Calculated properties

Mg$_{4}$SSe$_{3}$ (Cc, monoclinic) | MACE-MPA-0 (machine-learned potential) | atomic volume 26.2 A^3/atom
CoNi3GeSi3 (Pm) | MACE-MPA-0 (machine-learned potential) | atomic volume 12.3 A^3/atom
Sn$_{4}$S$_{3}$Se (Imm2, orthorhombic), -3% uniaxial strain along [100] | rev-vdW-DF2 | atomic volume 24.5 A^3/atom
HfSiO$_{4}$ (F$\bar{4}$3m, cubic), -2.4% uniaxial strain along [111] | GGA-PBEsol | atomic volume 22.8 A^3/atom [measured: unstrained HfSiO4 (I41/amd): volume = 10.73 Å³/atom (diffraction)]